Task: estimate the GFN1-xTB (tight binding) result for a sheet of NbWS4 (+3.6% biaxial strain in its plane).
Answer: computed energy band gap 0.00 eV

Q: What does GW (G₀W₀@PBEsol) give for HgB2TiO6 (R-3) (+1.5% biaxial strain in the (0001) plane)?
A: The computed energy band gap is 3.75 eV.

Q: What does HSEsol give for VSn2S5Se (P3m1) (-1.6% uniaxial strain along [1-100])?
A: The computed energy band gap is 0.00 eV.

When unstrained ZnBi2O6 (P42/mnm) is measured, the band gap is 1.7 eV (powder, optical band gap).
Task: estimate the HSE06 result for ZnBi2O6 (P42/mnm) (+3% biaxial strain in the (001) plane) (remark: doubtful: the step to a band edge, which was taken from another method's bands, may not hold here).
Answer: computed energy band gap 0.00 eV

Task: estimate the PBE0 result for Cd4Te3Se (P-43m) (on the lattice of Hg4Te3Se).
Answer: computed energy band gap 2.03 eV

In the lab, Ta2O5 (phase not stated) shows a band gap of 4.0 eV.
Q: What does HSE03 give for Ta2O5 (Cmmm)?
A: The computed energy band gap is 3.30 eV.

Task: estimate the HSE06@PBE result for Ca2SrP2O8 (R-3m) (+3.6% uniaxial strain along [0001], other dimensions held).
Answer: computed energy band gap 7.23 eV

Q: What does r²SCAN give for TaNbC2 (R-3m) (+2.25% uniaxial strain along [0001], other dimensions held)?
A: The computed energy band gap is 0.00 eV.

Q: What does GGA-PBEsol give for Sr2RuSnO6 (I4/m) (+1% uniaxial strain along [001], other dimensions held)?
A: The computed energy band gap is 0.00 eV.

Task: estimate the GGA-PBE result for AuAg2Sn2 (Aea2).
Answer: computed energy band gap 0.00 eV

Task: estimate the HSE06@PBE result for W2Mo2Se7Te (P3m1).
Answer: computed energy band gap 1.04 eV

Q: What does HSE06@PBE give for In2Au2O3S3 (C2)?
A: The computed energy band gap is 0.97 eV.

Measurements on unstrained LaIr3 (R-3m) find a band gap of 0 eV (a metal, no gap).
Task: estimate the optB88-vdW result for LaIr3 (R-3m) (-1.6% biaxial strain in the (0001) plane).
Answer: computed energy band gap 0.00 eV

Task: estimate the r²SCAN result for Ca5Ga2As6 (Pbam) (+1.2% biaxial strain in the (100) plane).
Answer: computed energy band gap 0.38 eV

Task: estimate the PBE0@PBE result for Cd2Ga2O5 (P-3m1) (at 4 GPa).
Answer: computed energy band gap 2.69 eV

Q: What does revTPSS give for Fe2Ru2Ni (I4mm)?
A: The computed energy band gap is 0.00 eV.